{"compound": "FeOI", "space_group": "No. 13", "method": "rVV10", "lattice constant a [Å]": 3.677, "lattice constant b [Å]": 8.965, "lattice constant c [Å]": 5.216, "density [g/cm³]": 5.331, "mean distance to the nearest neighbour [Å]": 2.224, "β of the conventional cell [°]": 133.9}
{"compound": "AgInSe2", "space_group": "P42/m", "system": "+0.5% uniaxial strain along [100]", "method": "r²SCAN", "volume [Å³ per atom]": 33.7, "experiment": "unstrained AgInSe2 (I-42d): volume 27.00 Å³/atom (diffraction)"}
{"compound": "Pb3SnAl2Fe6", "space_group": "No. 44", "system": "at 9 GPa", "method": "HSE06", "density of states within about 0.4 eV of the Fermi level [states/eV per atom]": 0.328, "spin polarisation near the Fermi level [%]": -3.75, "largest spin moment on one atom [μB]": 2.845}
{"compound": "In3CuAg8", "space_group": "No. 156", "method": "HSE06", "energy of formation [eV per atom]": 0.06}
{"compound": "HgMgCa2Sb4", "space_group": "No. 119", "method": "PBEsol", "remark": "doubtful: the k-mesh, or the interpolation on it, may be too coarse", "density of states within about 0.2 eV of the Fermi level [states/eV per atom]": 0.158}
{"compound": "MoMnNi2", "space_group": "I4/mmm", "method": "r2SCAN+rVV10", "remark": "doubtful", "volume [Å³ per atom]": 12.0}
{"compound": "SnAg4SiS6", "space_group": "No. 8", "method": "PET-OMat-S (machine-learned potential)", "shear modulus (Hill average) [GPa]": 13.78, "Young's modulus (Hill average) [GPa]": 37.81, "Poisson's ratio (Hill average)": 0.372, "longitudinal speed of sound in a polycrystal [km/s]": 3.848, "transverse speed of sound in a polycrystal [km/s]": 1.737, "elastic Debye temperature [K]": 204.1}
{"compound": "C6H12Bi2O8", "space_group": "P-1", "method": "MACE-MPA-0+D3(BJ) (machine-learned potential)", "remark": "doubtful: it relaxed to a cell whose proportions differ from the given one's by over 8%", "volume [Å³ per atom]": 12.0}
{"compound": "MoTiAs2", "space_group": "No. 26", "system": "-2% uniaxial strain along [001]", "method": "PET-OMat-S (machine-learned potential)", "volume [Å³ per atom]": 16.7}
{"compound": "Li4Cd5", "space_group": "No. 139", "system": "on the lattice of Au5Li4", "method": "GAM", "remark": "doubtful", "density of states within about 0.2 eV of the Fermi level [states/eV per atom]": 0.293}
{"compound": "Mo6Ta", "space_group": "No. 139", "method": "PET-MAD-S 1.6 (machine-learned potential)", "energy of formation [eV per atom]": -0.07}
{"compound": "CBr2Se4", "space_group": "No. 33", "system": "at 1.5 GPa", "method": "r2SCAN+rVV10", "theoretical band gap [eV]": 1.42}
{"compound": "Zr4S2Se5Te", "space_group": "No. 156", "system": "-1.5% biaxial strain in the (0001) plane", "method": "LDA", "density of states within about 0.4 eV of the Fermi level [states/eV per atom]": 0.212}
{"compound": "Co4VGe6", "space_group": "No. 121", "method": "PET-OMat-S (machine-learned potential)", "bulk modulus [GPa]": 141}
{"compound": "Ru2Mo3V4", "space_group": "No. 164", "system": "at 8 GPa", "method": "AM05", "density of states within about 0.2 eV of the Fermi level [states/eV per atom]": 0.677}
{"compound": "C11b niobium disilicide", "space_group": "No. 139", "method": "HSE06", "density of states within about 0.2 eV of the Fermi level [states/eV per atom]": 0.237, "mean Fermi velocity [10⁵ m/s]": 8.796}
{"compound": "Co6FePt", "space_group": "No. 65", "method": "PBEsol", "longitudinal speed of sound in a polycrystal [km/s]": 5.779, "transverse speed of sound in a polycrystal [km/s]": 3.068, "elastic Debye temperature [K]": 455.9}
{"compound": "BeTe", "space_group": "P-3m1", "method": "LDA", "mean electron mass [electron masses]": 0.45}
{"compound": "Sn2Pd2Ca", "space_group": "No. 139", "method": "PBEsol", "density [g/cm³]": 7.285, "mean distance to the nearest neighbour [Å]": 2.795, "lattice constant a [Å]": 4.559, "lattice constant c [Å]": 10.76, "mean distance from the Pd site to its 4 nearest neighbours [Å]": 2.615}
{"compound": "CuGe", "space_group": "No. 198", "method": "r²SCAN", "density of states within about 0.2 eV of the Fermi level [states/eV per atom]": 0.338}
{"compound": "double perovskite TaLa2LiO6", "system": "at 6 GPa", "method": "r²SCAN", "volume [Å³ per atom]": 12.3}
{"compound": "MnFe", "space_group": "Pm-3m", "method": "PBEsol", "density of states within about 0.2 eV of the Fermi level [states/eV per atom]": 1.137, "mean Fermi velocity [10⁵ m/s]": 3.124, "spin polarisation near the Fermi level [%]": 50.54, "largest spin moment on one atom [μB]": 1.622}
{"compound": "CdAu2SiSe3Te", "space_group": "No. 8", "method": "PBEsol+U", "remark": "doubtful: the gap is so narrow that the bands may be crossed or inverted", "theoretical band gap [eV]": 0.02}
{"compound": "Ti5Sc3P8", "space_group": "No. 166", "method": "r²SCAN", "density of states within about 0.4 eV of the Fermi level [states/eV per atom]": 0.512}
{"compound": "FeIr3Ga2", "space_group": "P4/mmm", "system": "+2% biaxial strain in the (110) plane", "method": "r²SCAN", "density of states within about 0.2 eV of the Fermi level [states/eV per atom]": 0.317, "spin polarisation near the Fermi level [%]": -25.34, "largest spin moment on one atom [μB]": 3.367}
{"compound": "GaNi5As", "space_group": "No. 123", "method": "HSE06", "volume [Å³ per atom]": 11.9}
{"compound": "nickel(II) titanate", "space_group": "No. 155", "system": "R32 order with 88% unlike pairs", "method": "SevenNet-0 (machine-learned potential)", "remark": "not the ground state", "volume [Å³ per atom]": 10.3, "experiment": "NiTiO3 (R-3): volume 10.08 Å³/atom (diffraction)"}
{"compound": "Mo4ZrHfO16", "space_group": "No. 6", "system": "+1.6% biaxial strain in the (001) plane", "method": "r²SCAN", "longest distance from Mo to its first shell of neighbours [Å]": 1.813, "strain normal to the (001) plane [%]": -1.045}
{"compound": "In4AgPt2", "space_group": "No. 166", "method": "PBEsol", "density of states within about 0.2 eV of the Fermi level [states/eV per atom]": 0.422, "shear modulus (Hill average) [GPa]": 22.39, "Young's modulus (Hill average) [GPa]": 62.08, "elastic constant C11 [GPa]": 106.4, "elastic constant C12 [GPa]": 80.61, "elastic constant C13 [GPa]": 74.68}
{"compound": "carbon monoxide", "space_group": "No. 62", "system": "at 0.5 GPa", "method": "BEEF-vdW", "mean electron mass [electron masses]": 1.54}
{"compound": "InBi", "space_group": "P4/nmm", "method": "LDA", "remark": "doubtful: the k-mesh, or the interpolation on it, may be too coarse", "density of states within about 0.2 eV of the Fermi level [states/eV per atom]": 0.271, "mean Fermi velocity [10⁵ m/s]": 5.957}
{"compound": "MoNb4Si3C8", "space_group": "No. 156", "system": "+0.8% biaxial strain in the (0001) plane", "method": "HSE06", "remark": "doubtful: the average over energy may be far from the value at the Fermi level itself, and can even change the other way", "density of states within about 0.4 eV of the Fermi level [states/eV per atom]": 0.338}